Calculated properties

According to r²SCAN, a neutral vacancy on the Zn sublattice (VZn) in intermetallic Nb₃Zn (space group Pm3̄n) (32-atom supercell, Nb-rich conditions) has an energy of formation of 3.06 eV.
According to v2-sregTM, the (100) surface plane of intermetallic SrAg₄ (space group I4/mmm) (6.4-Å-thick slab) has a work function of 3.61 eV.
At the SG4 level, a neutral vacancy on the Ga sublattice (VGa) (10-fold site) in intermetallic BaCo₂Ga₉ (space group P6/mmm) (simulation box of 24 atoms) shows a density of states N(E) averaged over approximately E_F ± 0.4 eV of 0.361 states/eV per atom.
At the TM level, P substituting for S (PS) (site 1 of 8) in BeCdZn₂S₄ (beryllium cadmium zinc sulfide) (space group Cm) (substituted fraction x = 1/16) (remark: doubtful: the moment doesn't fit the electron count, so bands are partly filled on this k-mesh) shows a total spin moment per cell of 0.788 Bohr magnetons and a maximum atom-resolved spin moment of 0.198 Bohr magnetons.
At the r²SCAN level, O substituting for N (ON) in C₆Cd₂N₆Os (space group P3̄1m) (substituted fraction x = 1/18) shows an energy of substitution of -0.15 eV.
According to MS2, Zr2Si2TeSe (space group P4mm) has a density of states N(E) averaged over approximately E_F ± 0.4 eV of 0.185 states/eV per atom.
According to HSE06, the (110) surface plane of V₃GaC (vanadium gallium carbide) (space group Cmcm) (8.5-Å-thick slab) has a density of states N(E) averaged over approximately E_F ± 0.2 eV of 0.369 states/eV per atom.
At the HLE17 level, As substituting for O (site 6 of 8) in LaTiNO2 (space group P1) (12.5% As) (remark: doubtful) shows a total spin moment per cell of 0.125 Bohr magnetons and a maximum atom-resolved spin moment of 0.053 Bohr magnetons.
At the HSEsol level, the (100) surface plane of intermetallic MnFeCoNi (space group I4̄m2) (6.9-Å-thick slab) shows a magnetic moment per atom of 2.42 μB/atom.
At the HSE06 level, the (010) surface plane of C₃Si₂W (space group Imm2) (14.3-Å-thick slab) shows a theoretical bandgap energy of 0.00 eV.
When MnSn2 (I4/mcm) is measured, the volume is 19.94 Å³/atom (157 K, diffraction). According to MACE-MPA-0 (machine-learned potential), MnSn2 (space group I4/mcm) has an atomic volume of 20.2 Å^3/atom.
At the PBEsol level, Na substituting for Ti in ilmenite-type ZnTiO3 (space group R-3) (1 in 8) shows a total spin moment per cell of 3 Bohr magnetons and a maximum atom-resolved spin moment of 0.314 Bohr magnetons.
At the rev-vdW-DF2 level, the (001) surface of FeAs4 (space group C2/m) (13.9 Å film) (remark: doubtful: it includes the strain energy of another functional's geometry) shows a surface energy σ of 1.31 J/m^2.
At the HISS level, a 2D sheet of HfSn₂S₆ (hafnium tin sulfide) (space group P3̄1m) (2-layer-thick film) shows an electron affinity χ of 5.58 eV.
At the LMBJ level, Cl substituting for Ru in FeSi-type RuSi (space group P213) (1 in 16) shows a theoretical highest occupied to lowest unoccupied eigenvalue gap of 0.000 eV.
In experiments on Bi2S3 (Pnma), the volume is 25.35 Å³/atom (diffraction). According to SevenNet-l3i5 (machine-learned potential), bismuth sulfide (Bi₂S₃) (space group R3̄c) has an atomic volume of 28.1 Å^3/atom.